TiInB in Cmmm was studied in r²SCAN, where its average volume per atom equals 15.4 Å³/atom.

Within r²SCAN, MnGe2 in I4/mcm is found to have an average volume per atom of 15.2 Å³/atom.

Ca3N4 in P-1 was studied in r²SCAN, where its average volume per atom equals 15.4 Å³/atom.

Ta3Ni4Pt2 in Immm, No. 71 was studied in r²SCAN, where its average volume per atom equals 14.0 Å³/atom.

Within r2SCAN+rVV10, La2AsN in R-3m, No. 166 is found to have an average volume per atom of 23.4 Å³/atom.

Within r²SCAN, Ag15HgMoO4(AsO4)(SO4)2Te4 in P1, No. 1 is found to have an average volume per atom of 17.1 Å³/atom.

KLi8CuCo5Si5O20 in Pc was studied in r2SCAN+U, where its average volume per atom equals 11.0 Å³/atom.

Within r²SCAN, Na2Al2O(BO3)2 in P-31c, No. 163 is found to have an average volume per atom of 11.8 Å³/atom. When Na2Al2O(BO3)2 (P-31c) is measured, the volume is 11.78 Å³/atom (diffraction).

Within r²SCAN, Ag3Zn4F12 in Im-3 is found to have an average volume per atom of 12.9 Å³/atom.

VSe5 in Cmcm, No. 63 was studied in r2SCAN+rVV10, where its average volume per atom equals 23.9 Å³/atom.

ZnAlSiN3 in P21, No. 4 was studied in r²SCAN, where its average volume per atom equals 10.3 Å³/atom.

K2PdSi5S12 in P4/mbm, No. 127 was studied in r²SCAN, where its average volume per atom equals 27.6 Å³/atom.